First-principles data

At the MS-B86bl level, the (110) surface plane of FePd<sub>3</sub>Cu (Cmcm, orthorhombic) (7.6 Å film) shows a vacuum work function of 4.38 eV. According to r²SCAN+SOC, Se substituting for P in V3P (Pm-3n) (1 in 8) has a N(E) within ~0.4 eV of E<sub>F</sub> of 0.614 states/eV per atom. According to r2SCAN, infinite-layer SrCuO2 (P4/mmm) has a unit-cell parameter a of 3.907 Å and a unit-cell edge length c of 3.447 Å. Measurements on it find a = 3.928, c = 3.433 Å. At the MGGAC level, the (010) surface of AuAl (Pnma) (7.0 Å film) (remark: doubtful) shows a N(E) within ~0.2 eV of E<sub>F</sub> of 0.296 states/eV per atom. At the r2SCAN level, the (100) surface plane of Sc<sub>2</sub>Pt<sub>5</sub>Zn (Pbam, orthorhombic) (11.1 Å film) shows a N(E) within ~0.2 eV of E<sub>F</sub> of 0.311 states/eV per atom. At the PBEsol level, Ge<sub>5</sub>S<sub>2</sub>Se<sub>2</sub>Te (R3m, rhombohedral) (remark: without LO-TO splitting) shows a highest optical phonon frequency at Γ of 248 cm-1. At the GAM level, a neutral Sb vacancy (site 5 of 6) in a sheet of Sb6S4Se2Te3 (30-atom cell, from the pure elements) (remark: doubtful: it includes the strain energy of another functional's geometry) shows a defect formation energy of 1.04 eV. According to HISS, the (11-20) surface plane of KMgSbCl<sub>6</sub> (P312, trigonal) (13.4 Å film) has a calculated E<sub>g</sub> of 4.68 eV. According to HISS, the (100) surface plane of Mg<sub>2</sub>Cd<sub>3</sub>Te<sub>5</sub> (Imm2, orthorhombic) (4.6 Å film) has an IP of 6.39 eV. According to r2SCAN, a hafnium-for-zirconium substitution (HfZr) (next to 2 N and 2 Ru) in Zr<sub>4</sub>RuN<sub>2</sub> (Cmcm, orthorhombic) (1 in 16) has a unit-cell parameter a of 3.293 Å, a b lattice parameter of 11.17 Å, a unit-cell edge length c of 11.80 Å, an average bond length at the dopant site (4 nearest neighbors) of 2.472 Å and a change in cell volume per atom of -0.222 %. At the HSE06 level, LaPdGaAl (R3m, rhombohedral) shows a N(E) within ~0.2 eV of E<sub>F</sub> of 0.466 states/eV per atom and a mean magnitude of the group velocity on the Fermi surface of 5.223 10⁵ m/s. At the r²SCAN+D3(BJ) level, an antimony-for-selenium substitution (SbSe) (next to 2 Ta and 1 Zr) in Zr<sub>2</sub>TaSe<sub>6</sub> (P-1, triclinic) (1 in 24) shows a N(E) within ~0.4 eV of E<sub>F</sub> of 0.300 states/eV per atom. According to r²SCAN+rVV10, a nanosheet of TlAsS<sub>2</sub> (P-1, triclinic) (1 layer) has a cleaving energy of 0.41 J/m2. At the r2SCAN level, Cs<sub>2</sub>HfBrCl<sub>4</sub>I (I4mm, tetragonal) shows an E<sub>f</sub> of -2.16 eV/atom. At the HSEsol level, the (110) surface plane of Al<sub>2</sub>CO (I-42d, tetragonal) (6.2 Å film) shows a calculated smallest direct gap of 2.840 eV. According to HSE06, Ag<sub>4</sub>SnSiS<sub>2</sub>Te<sub>4</sub> (Cm, monoclinic) has a D<sub>calc</sub> of 5.557 g/cc, a nearest-neighbor distance averaged over all atoms of 2.496 Å, a unit-cell parameter a of 7.467 Å, a b lattice parameter of 13.38 Å, a unit-cell edge length c of 6.899 Å and an angle between the a and c axes of the conventional cell of 91.74 degrees. At the PBEsol level, the (0001) surface plane of Zr<sub>2</sub>CuZn<sub>6</sub> (P-3m1, trigonal) (11.0 Å film) shows a N(E) within ~0.2 eV of E<sub>F</sub> of 0.881 states/eV per atom. At the r2SCAN level, a neutral Sn vacancy in La3RhPt2Sn3 (P31m) (27-atom cell) shows a N(E) within ~0.4 eV of E<sub>F</sub> of 0.484 states/eV per atom. According to LDA, a sheet of MgZnBi (C2/m) (3 layers) has a vacuum work function of 4.26 eV. At the HSE06 level, the (110) surface plane of K<sub>2</sub>MnHgCl<sub>6</sub> (P-1, triclinic) (10.8 Å film) (remark: not the ground state) shows a max. atomic spin moment m<sub>s</sub> of 4.558 μB. According to r²SCAN+SOC, the (11-20) surface plane of Hf<sub>4</sub>C<sub>3</sub> (R-3m, rhombohedral) (4.9 Å film) has a vacuum work function of 3.38 eV. At the r2SCAN level, Sc<sub>8</sub>BiSbTe<sub>6</sub> (Immm, orthorhombic) shows a mean nearest-neighbour (NN) distance of bismuth for a coordination number of 6 of 2.955 Å. At the HSE06 level, the (010) surface of Pb5SnTe6 (C2/m) (13.6 Å film) (remark: doubtful: it includes the strain energy of another functional's geometry) shows a γ<sub>surf</sub> of 0.25 J/m2. According to r²SCAN+SOC, the (001) surface of ScPdGa (Pnma) (7.5 Å film) has a γ<sub>surf</sub> of 1.85 J/m2.